crystal  space group  system  theory  remark  result  measured
BiSb3Te6  Cm  sheet, 3 layers  MACE-MPA-0+D3(BJ) (machine-learned potential)  -  cleavage energy E_cl 0.50 J/m2  -
PbInTa6  Pm-3, No. 200  -  GGA-PBE  doubtful  average DOS within approximately ±0.4 eV of the Fermi level 1.094 states/eV per atom  -
WS2  -  neutral S-on-W antisite in a sheet, 36-atom cell  GGA-PBEsol  -  CBM depth below vacuum 4.84 eV  -
(001)-oriented C54 TiSi2 surface  -  10.7 Å thick film  GGA-PBE  -  work function Φ 3.68 eV  TiSi2 (Fddd): work function 3.95 eV
Ga2Al3As5  Cm  -  r2SCAN meta-GGA  -  ΔH_f -0.56 eV/atom  -
AuHf2  I4/mmm, No. 139  Nb_Hf, Nb doping level: 25%  r2SCAN+rVV10  -  average DOS within approximately ±0.4 eV of the Fermi level 0.732 states/eV per atom  -
AuRbIBr2  P-1, No. 2  -  GGA-PBEsol  -  ΔH_f -0.94 eV/atom  -
Co6MoTi  P-6m2, No. 187  Vac_Co^0 (site 1 of 2), 24 atoms per supercell  r2SCAN+rVV10  -  average DOS within approximately ±0.4 eV of the Fermi level 0.992 states/eV per atom  -
KS  P-62m, No. 189  Br_S (site 2 of 2), Br doping level: 5.56%  GGA-PBE  -  theoretical largest E_g near the Fermi energy 1.651 eV; theoretical highest occupied to lowest unoccupied eigenvalue gap 0.000 eV  -
Sr2Ir3O8  R-3m  -  LAK  -  theoretical electronic band gap 0.00 eV  -
(0001)-oriented beta-Si3N4 surface  -  4.4 Å thick film  PBE0@PBE  -  ionisation energy 7.16 eV  -
GaAl3P4  P-43m, No. 215  P_Ga^0, 32 atoms per supercell  GGA-PBE  -  average nearest-neighbor outward relaxation at the defect site 0.031 angstrom; largest displacement of a host atom 0.031 angstrom  -
MnAlGe  -  (001) film, about 12 Å thick, with In for the outermost Al  GGA-PBE  -  work function Φ 4.53 eV  -
AlRbF4  P4/mbm, No. 127  -  GGA-PBEsol  -  mean atomic volume 13.9 Å3/atom  volume 13.75 Å³/atom (diffraction)
R8 Ge  -  Ga_Ge (site 2 of 2), 1 out of 32  GGA-PBE  -  cell length a 9.981 angstrom; lattice parameter c 5.981 angstrom; mean dopant-site bond length (CN = 4) 2.521 angstrom; relative change in volume per atom -0.337 %  -
(010)-oriented Ga4As3Sb surface  Cm, No. 8  6.1 Å thick film  GGA-PBEsol  -  CBM depth below vacuum 4.54 eV  -
(111)-oriented antifluorite SnMg2 surface  -  3.9 Å thick film  DFT-LDA  -  ionisation energy 3.92 eV  -
(010)-oriented gamma-Y2Si2O7 surface  -  16.2 Å thick film  GGA-PBE  -  theoretical electronic band gap 4.32 eV  -
Cd2SSe  P3m1, No. 156  Ga_Cd (site 3 of 6), 1 out of 18  GGA-PBEsol  doubtful: the moment doesn't fit the electron count, so bands are partly filled on this k-mesh  total spin moment m_s of the cell 0.553 μB; maximum local spin moment 0.067 μB  -
Pt7PdSe8  Pm, No. 6  -  GGA-PBEsol  -  formation energy referenced to the P42/m phases of PdSe and PtSe -0.994 meV per atom  -
Os2Sc  P6_3/mmc, No. 194  Hf_Sc, 1 out of 12  GGA-PBEsol  -  average DOS within approximately ±0.4 eV of the Fermi level 0.897 states/eV per atom  -
Ag2In3MgSr2  I4mm, No. 107  -  GGA-PBE  doubtful: it includes the strain energy of another functional's geometry  ΔH_f -0.17 eV/atom  -
Bi4Sb2Te4S5  -  freestanding sheet  PET-OMAD-S (machine-learned potential)  -  mixing enthalpy ΔH_mix with respect to Bi4Sb2Te9 and Bi4Sb2S9 in the same 2D structure 36.35 meV per atom  -
HfWN2  P3  neutral W vacancy (6-fold site), 36-atom cell, from the pure elements  GGA-PBE  -  ΔE_f 2.65 eV  -
(0001)-oriented α-Ga2O3 surface  -  9.0 Å thick film  HSE06@PBE  -  CBM depth below vacuum 3.61 eV  Ga2O3 (C2/m): electron affinity 4 eV
ZnAuTiHf3  Cm, No. 8  -  optB88-vdW  doubtful: it includes the strain energy of another functional's geometry  formation energy referenced to the C2/m phases of Hf4AuZn and Ti4AuZn 9.612 meV per atom  -
Si3CGe2  P3m1, No. 156  -  DFT-LDA  doubtful: it includes the strain energy of another functional's geometry  ΔH_f 0.38 eV/atom  -
Ga2In2As3Sb  P3m1, No. 156  Vac_In^0 (next to 1 As and 3 Sb), 32 atoms per supercell  rev-vdW-DF2  doubtful  total spin moment m_s of the cell 0.305 μB; maximum local spin moment 0.036 μB  -
Mo2SeTe3  Pm  sheet, 1 layer  PET-OMAD-S (machine-learned potential)  doubtful: it includes the strain energy of another functional's geometry  ΔH_f -0.31 eV/atom  -
InScO3  R32, No. 155  -  r2SCAN meta-GGA  -  harmonic mean of the directional hole effective masses 1.439 m0  -
ZrSiO4  -  (001) slab, ≈8 Å thick, O → Se substitution at the outermost O sites  GLLB-SC  -  theoretical smallest valence-to-conduction band gap at the same k-point 1.533 eV  -
MoWSe4  Pmma, No. 51  freestanding sheet, 1-layer slab  r2SCAN+D3(BJ)  -  CBM depth below vacuum 3.83 eV  -